Q: What does DFT-PBE give for Pb2Hg2SeTe3 (Cm)?
A: The density ρ is 7.338 g/cc, the average distance from each atom to its closest neighbor is 2.847 Å, the cell parameter a is 16.08 Å, the cell length b is 4.585 Å, the unit cell dimension c is 7.944 Å and the β angle of the conventional unit cell is 99.33 deg.

Task: estimate the DFT-PBE result for Ge5Si3 (Cm) (-3% biaxial strain in the (001) plane).
Answer: cell parameter a 26.35 Å, cell length b 3.863 Å, unit cell dimension c 6.968 Å, density ρ 4.313 g/cc, average distance from each atom to its closest neighbor 2.390 Å and smallest first-neighbour distance of germanium 2.387 Å

As measured, unstrained SrTiO3 (Pm-3m) has a volume of 11.91 Å³/atom (diffraction).
Q: What does SevenNet-l3i5 (machine-learned potential) give for cubic SrTiO3 (Pm-3m) (-3% [111] uniaxial strain)?
A: The V/N is 12.1 Å3/atom.

Task: estimate the PBE+D3(BJ) result for ZrS2 (P-3m1).
Answer: V/N 21.8 Å3/atom

Task: estimate the revPBE result for CaCdGe (P-62m) (remark: doubtful: it includes the strain energy of another functional's geometry).
Answer: E_f -0.41 eV/atom

Task: estimate the DFT-PBE result for InAlPSb (P3m1).
Answer: E_f -0.22 eV/atom

Task: estimate the vdW-DF-cx result for Fe3Ni4Hg (Pmmm) (+1.6% biaxial strain in the (001) plane, other dimensions held).
Answer: density of electronic states g(E) within roughly 0.2 eV on either side of the Fermi level 0.825 states/eV per atom, near-EF spin polarization -56.10 % and max. atomic spin moment ms 2.868 Bohr magnetons

Q: What does DFT-PBEsol give for Hf2ZrNbO8 (Amm2)?
A: The cell parameter a is 3.560 Å, the cell length b is 7.124 Å, the unit cell dimension c is 10.21 Å, the density ρ is 8.585 g/cc, the average distance from each atom to its closest neighbor is 2.057 Å and the smallest first-neighbour distance of zirconium is 2.077 Å.